Calculated properties

## PdTaF6 in Fm-3m
DFT-LDA results
volume: 18.3 Å³/atom

## orthorhombic RhIrNi2Al4 in Pmm2, no. 25
BLYP results
volume: 13.6 Å³/atom

## W4Ta3ReSn4 in Amm2
PET-OMat-S (machine-learned potential) results
volume: 19.9 Å³/atom

## tetragonal Na2SnBrI3 in I4mm, no. 107, 1.5 GPa
HSE results
volume change: -9.442 %

## orthorhombic Ca2CO4 in Pnma, no. 62
r²SCAN results
calculated Eg (direct): 4.342 eV

## Pb2SSe in P3m1
PET-MAD-S 1.6 (machine-learned potential) results
C11: 45.55 GPa
C12: 53.81 GPa
C13: 9.16 GPa
C33: 73.85 GPa
C44: 10.37 GPa

## monoclinic C2H9N11O8 in C2/c, no. 15, 1.5 GPa
HSE06+D3(BJ) results
calculated Eg (direct): 4.673 eV
hole conductivity effective mass (directional harmonic mean): 3.560 m₀

## orthorhombic lead zirconium oxide in Pbam, no. 55, +2% biaxial strain parallel to (001)
HSE results
volume: 14.7 Å³/atom
measured: unstrained PbZrO3 (Pbam): volume 14.25 Å³/atom (300 K, diffraction)

## tetragonal Cr3CoAl4 in P4/mmm, no. 123
r²SCAN results
formation energy: -0.22 eV/atom

## tetragonal ScTiCoZn in P4mm, no. 99, fixed ScZrCoZn cell
r²SCAN results
net magnetic moment μ: 0.17 μB/atom

## rhombohedral metallic rhodium in R-3m, no. 166, 4.5 GPa
MACE-MPA-0 (machine-learned potential) results
volume: 13.9 Å³/atom
measured: Rh (Fm-3m) at ambient pressure: volume 13.75 Å³/atom (diffraction)

## rhombohedral Mg3Pt2Sn2 in R-3m, no. 166
r²SCAN results
volume: 19.3 Å³/atom

## SiH8 in I-4m2, at 2 GPa
HSE06+D3 results
volume change: -24.84 %

## rhombohedral CuGa4MnSe8 in R3m, no. 160, fixed CuIn4MnSe8 cell
GGA-PBEsol results
density of states within about 0.4 eV of the Fermi energy: 0.265 states/eV per atom
spin polarization around the Fermi energy: 24.91 %
highest spin moment of any atom: 3.731 Bohr magnetons

## trigonal Rh5Co in P-3m1, no. 164
rVV10 results
formation energy: 0.03 eV/atom

## Cs2Cu2HfSe4 in P1
WC results
remark: doubtful: it includes the strain energy of another functional's geometry
relative energy vs. the C222 ordering with 100% heteroatomic pairs: 111.4 meV/atom

## tetragonal Sr2ZrTaO6 in I4/m, no. 87
SevenNet-0 (machine-learned potential) results
lowest ω_opt(Γ) (< 0 if imaginary): -38.64 cm-1

## tetragonal strontium titanium oxide in I4/m, no. 87
HSE results
calculated Eg (direct): 4.522 eV
measured: SrTiO3 (cubic perovskite, Pm-3m): smallest direct gap 3.77 eV (single crystal, 300 K, spectroscopic ellipsometry)

## tetragonal MgZnS2 in P-4m2, no. 115
vdW-DF3-opt2 results
remark: without LO-TO splitting
highest Γ-point phonon frequency: 350 cm-1

## MnAl2TiO6 in R3, -1% biaxial strain in the (0001) plane
AM05 results
remark: not the ground state
net magnetic moment μ: 0.50 μB/atom

## tetragonal FeCo2PtN in P4/mmm, no. 123
DFT-LDA results
net magnetic moment μ: 1.11 μB/atom

## trigonal Ti2NbS3Te3 in P3m1, no. 156
r2SCAN+D3(BJ) results
remark: doubtful
density of states within about 0.2 eV of the Fermi energy: 0.603 states/eV per atom

## Ba2NiAg3Si2 in P3m1, at 4 GPa
r²SCAN results
calculated Eg: 0.00 eV

## rhombohedral CdGaAsSe in R3m, no. 160, fixed CdGaSbSe cell
PET-OMat-S (machine-learned potential) results
compression modulus: 27 GPa